With HSE06+D3(BJ), we obtain for TaSn₂Se₆ (space group R-3) a calculated band gap Eg of 0.0 eV.
With DFT-PBEsol, we obtain for neutral Cr on the Li site (Cr(Li)) in a sheet of CrLiBr₄ (supercell of 36 atoms) a total magnetization of the cell of 23 Bohr magnetons and a max. atomic spin moment ms of 3.285 Bohr magnetons.
With DFT-PBEsol, we obtain for Al₃CuRuCo (space group I4/mmm) (remark: doubtful: the average over energy may be far from the value at the Fermi level itself, and can even change the other way) a density of states N(E) averaged over approximately EF ± 0.4 eV of 0.358 states/eV per atom.
With hybrid DFT (HSE06), we obtain for Ni incorporated on the Si sublattice (Ni(Si)) (next to 6 Hf and 2 Si) in hafnium disilicide (space group C2/c) (1 of 20 replaced) an energy of substitution of -0.3 eV.
With DFT (r2SCAN), we obtain for Re incorporated on the Ge sublattice (Re(Ge)) in CoMn₂Ge (space group F-43m) (1 of 8 replaced) (remark: doubtful) a density of states N(E) averaged over approximately EF ± 0.4 eV of 0.640 states/eV per atom, a spin polarization near the Fermi level of -15.29 %, a total magnetization of the cell of 38 Bohr magnetons and a max. atomic spin moment ms of 3.722 Bohr magnetons.
With DFT-PBEsol, we obtain for ZrFeCo4 (space group F-43m) a density of states N(E) averaged over approximately EF ± 0.4 eV of 1.229 states/eV per atom, a spin polarization near the Fermi level of -61.88 % and a max. atomic spin moment ms of 2.751 Bohr magnetons.
With DFT (r2SCAN), we obtain for a neutral Au-on-Sc antisite (next to 6 Au, 2 Pt and 6 Sc) in Sc4PtAu3 (space group Pmmm) (32-atom cell) an average outward displacement of the defect's nearest neighbors of 0.038 Å and a largest host-atom relaxation distance of 0.511 Å.
With BEEF-vdW, we obtain for Al₂InB₂As₅ (space group R3m) (remark: doubtful: it includes the strain energy of another functional's geometry) a formation energy of 0.0 eV per atom.
With r2SCAN+SOC, we obtain for neutral Bi on the Ag site (Bi(Ag)) (site 5 of 7) in BiAg₁₄Au (space group Amm2) (32 atoms per supercell, pure elements as reference) (remark: doubtful: it includes the strain energy of another functional's geometry) an E_f of 0.5 eV.
Calculations on rhombohedral perovskite lanthanum gallium oxide with r2SCAN0 yield a calculated largest energy gap near the Fermi level of 6.726 eV and a calculated energy of the lowest unoccupied state relative to the highest occupied state of 6.726 eV. In the lab, LaGaO3 (Pnma) shows a band gap of 4.4 eV.
Calculations on CuPt₅W₄ (space group P4/mmm) with MACE-MPA-0 (machine-learned potential) yield a volume per atom of 15 Å³/atom.
With DFT-PBEsol, we obtain for PtPd2In (space group P4/mmm) an elastic stiffness constant C33 of 233.6 GPa, an elastic stiffness constant C44 of 88.97 GPa and a Hill-averaged Poisson ratio of 0.362.
Calculations on HoSI (space group Pmmn) with optPBE-vdW yield a net magnetization of 1.3 μB per atom.
With hybrid DFT (HSE06), we obtain for Ga incorporated on the Sn sublattice (Ga(Sn)) in SnSi₃CGe₃ (space group R3m) (1 of 4 replaced) a density of states N(E) averaged over approximately EF ± 0.4 eV of 0.097 states/eV per atom.
Calculations on MgBaSiS₄ (space group P2₁/m) with hybrid DFT (HSE06) yield a calculated largest energy gap near the Fermi level of 3.545 eV and a calculated energy of the lowest unoccupied state relative to the highest occupied state of 3.545 eV.
With DFT (r2SCAN), we obtain for a (11-20)-oriented Mo₃V₂Nb₄ surface (space group P-3m1) (thickness t = 6.7 Å) an avg. NN distance rNN of 2.648 Å, an extent of the slab's atomic coordinates along the surface normal of 4.563 Å and a shortest interatomic distance d_min of 2.558 Å.
Calculations on Mg2Ga2AlVS6Se2 (space group Cm) with DFT-PBEsol (remark: doubtful: the gap is so narrow that the bands may be inverted) yield an electron effective mass m* of 0.65 m_0.
With GLLB-SC, we obtain for Y₂C₃N₆ (space group C2/m) an electron effective mass m* of 0.94 m_0.
Calculations on a (001)-oriented CrWV₃ surface (space group C2/m) (thickness t = 5.8 Å) with r2SCAN+rVV10 yield a density of states N(E) averaged over approximately EF ± 0.2 eV of 1.096 states/eV per atom.
Calculations on a (010)-oriented Sr₄SSe₃ surface (space group P2/c) (thickness t = 8.7 Å) with PET-OMat-S (machine-learned potential) yield a surface energy per unit area of 0.7 J m⁻².
With r2SCAN+SOC, we obtain for Ge substituting for P in Sc6P2As3Sb (space group C2/m) (1 in 6) a density of states N(E) averaged over approximately EF ± 0.4 eV of 0.173 states/eV per atom.
With DFT-PBEsol, we obtain for PdTeI (space group P4₂/mmc) a density of states N(E) averaged over approximately EF ± 0.4 eV of 0.496 states/eV per atom.
With hybrid DFT (HSE06), we obtain for a (010)-oriented CdMgO₂ surface (space group Pmmn) (thickness t = 6.7 Å) an E_vac − E_CBM of 3.0 eV.
With DFT (r2SCAN), we obtain for Pt incorporated on the Rh sublattice (Pt(Rh)) in InRh₄NbMg₂ (space group P4/mmm) (1 of 16 replaced) a density of states N(E) averaged over approximately EF ± 0.4 eV of 0.367 states/eV per atom.
With DFT (r2SCAN), we obtain for a (11-20)-oriented Mg₂STe surface (space group R3m) (thickness t = 6.4 Å) a calculated band gap Eg of 3.0 eV.
Calculations on a (010)-oriented AuPd₂Ca₃ surface (space group Cmmm) (thickness t = 7.4 Å) with DFT (r2SCAN) yield a density of states N(E) averaged over approximately EF ± 0.2 eV of 0.405 states/eV per atom.
With SCAN+rVV10, we obtain for a (110)-oriented YSO surface (space group Cmce) (thickness t = 7.7 Å) a valence band maximum below the vacuum level of 4.7 eV.
Calculations on a (110)-oriented strontium tin oxide surface (space group Cmcm) (thickness t = 12.2 Å) with AM05 (remark: doubtful: it includes the strain energy of another functional's geometry) yield a surface energy per unit area of 1.1 J m⁻².
Calculations on In₄Se₃S (space group Pm) with HSE06+D3 yield a calculated band gap Eg of 1.4 eV.
Calculations on WTe₃O₁₂ (space group R-3) with MACE-MPA-0 (machine-learned potential) yield a polycrystalline transverse sound velocity of 3.804 km/s and an elastic Debye temperature θD of 536.4 K.
With OFR2, we obtain for IrTiSr (space group P4/nmm) a density of states N(E) averaged over approximately EF ± 0.4 eV of 0.899 states/eV per atom.
Calculations on a (11-20)-oriented Li₂TeF₆ surface (space group P-31m) (thickness t = 10.1 Å) with PET-MAD-S 1.6 (machine-learned potential) yield a surface energy per unit area of 0.3 J m⁻².